Simulation summary

Q: What does DFT-r2SCAN give for magnesium cadmium telluride (Mg3CdTe4) (No. 215)?
A: The a-axis length is 6.484 Å, the crystal density is 4.238 g cm⁻³, the ⟨d_NN⟩ is 2.802 Å, the minimum first-shell coordination distance d_min of Te is 2.796 Å and the distance from Te to its farthest first-shell neighbor is 2.844 Å.

Task: estimate the DFT-r2SCAN result for tin silicide (SnSi2) (No. 119) (-2% isotropic strain within the (001) plane).
Answer: a-axis length 4.025 Å, cell length c 17.79 Å, crystal density 4.030 g cm⁻³, ⟨d_NN⟩ 2.472 Å, minimum first-shell coordination distance d_min of Si 2.395 Å and distance from Si to its farthest first-shell neighbor 2.561 Å

Q: What does rVV10 give for As2OS2 (No. 36)?
A: The a-axis length is 3.519 Å, the unit-cell parameter b is 14.97 Å, the cell length c is 7.749 Å, the crystal density is 3.742 g cm⁻³, the ⟨d_NN⟩ is 2.145 Å and the average As nearest-neighbor distance is 2.068 Å.

Task: estimate the DFT-r2SCAN result for TaPd2 (C2/m).
Answer: a-axis length 4.794 Å, unit-cell parameter b 8.443 Å, cell length c 2.881 Å, crystal density 14.03 g cm⁻³, ⟨d_NN⟩ 2.773 Å and average nearest-neighbor distance around Ta (CN = 12) 2.800 Å

Task: estimate the DFT-r2SCAN result for Pd2Cu2InSn (I4mm) (+0.8% biaxial strain in the (110) plane).
Answer: a-axis length 3.798 Å, cell length c 13.94 Å, crystal density 9.473 g cm⁻³, ⟨d_NN⟩ 2.650 Å, minimum first-shell coordination distance d_min of Pd 2.610 Å and distance from Pd to its farthest first-shell neighbor 2.862 Å

Q: What does DFT-r2SCAN give for intermetallic MnRu2Al (No. 166)?
A: The a-axis length is 4.208 Å, the cell length c is 10.28 Å, the crystal density is 8.976 g cm⁻³ and the ⟨d_NN⟩ is 2.570 Å.

Q: What does DFT-r2SCAN give for beryllium magnesium tin arsenide (BeMgSn2As4) (No. 121)?
A: The a-axis length is 5.895 Å, the cell length c is 11.39 Å, the crystal density is 4.787 g cm⁻³ and the ⟨d_NN⟩ is 2.403 Å.

Q: What does DFT-r2SCAN give for cadmium mercury zinc oxide (CdHg2Zn2O5) (No. 160)?
A: The a-axis length is 3.378 Å, the cell length c is 44.51 Å, the crystal density is 8.203 g cm⁻³ and the ⟨d_NN⟩ is 2.043 Å.

Q: What does r2SCAN+rVV10 give for mercury tin selenide (HgSnSe) (No. 67) (-2% isotropic strain within the (001) plane)?
A: The a-axis length is 5.793 Å, the unit-cell parameter b is 5.886 Å, the cell length c is 9.008 Å, the crystal density is 8.612 g cm⁻³, the ⟨d_NN⟩ is 2.817 Å and the minimum first-shell coordination distance d_min of Hg is 2.897 Å.

Q: What does DFT-r2SCAN give for CsRbHCl (No. 160)?
A: The a-axis length is 4.595 Å, the cell length c is 22.85 Å, the crystal density is 3.039 g cm⁻³, the ⟨d_NN⟩ is 3.188 Å and the average nearest-neighbor distance around Cl (CN = 6) is 3.366 Å.

Q: What does DFT-r2SCAN give for CdZnSn2As4 (I-4) (at 6 GPa)?
A: The a-axis length is 5.826 Å, the cell length c is 11.61 Å, the crystal density is 6.026 g cm⁻³, the ⟨d_NN⟩ is 2.461 Å, the minimum first-shell coordination distance d_min of Sn is 2.555 Å and the distance from Sn to its farthest first-shell neighbor is 2.569 Å.

Task: estimate the DFT-r2SCAN result for barium oxide (BaO3) (No. 41) (7.5 GPa).
Answer: a-axis length 5.503 Å, unit-cell parameter b 7.220 Å, cell length c 6.033 Å, crystal density 5.135 g cm⁻³, ⟨d_NN⟩ 1.733 Å and minimum first-shell coordination distance d_min of Ba 2.627 Å

Task: estimate the DFT-r2SCAN result for zircon-type scandium vanadate (6 GPa).
Answer: a-axis length 6.697 Å, cell length c 6.061 Å, crystal density 3.906 g cm⁻³ and ⟨d_NN⟩ 1.759 Å
Experiment gives ScVO4 (I41/amd) at ambient pressure a density of 3600 kg/m³. Experiment gives ScVO4 (zircon, I41/amd) at ambient pressure a = 6.775, c = 6.136 Å.

Q: What does DFT-r2SCAN give for B2 RhGa (Pm-3m)?
A: The a-axis length is 3.003 Å, the crystal density is 10.59 g cm⁻³ and the ⟨d_NN⟩ is 2.601 Å.
Experiment gives it a = 3.003 Å (diffraction).

Task: estimate the DFT-HSE06 result for strontium selenide (SrSe2) (No. 15).
Answer: a-axis length 9.598 Å, unit-cell parameter b 4.756 Å, cell length c 8.865 Å, crystal density 4.613 g cm⁻³, ⟨d_NN⟩ 2.654 Å and average nearest-neighbor distance around Sr (CN = 8) 3.203 Å

Q: What does DFT-r2SCAN give for Cs2SrF4 (I4/mmm) (+1% biaxial strain in the (001) plane)?
A: The a-axis length is 4.782 Å, the cell length c is 14.86 Å, the crystal density is 4.199 g cm⁻³, the ⟨d_NN⟩ is 2.522 Å, the minimum first-shell coordination distance d_min of Cs is 2.849 Å and the distance from Cs to its farthest first-shell neighbor is 2.849 Å.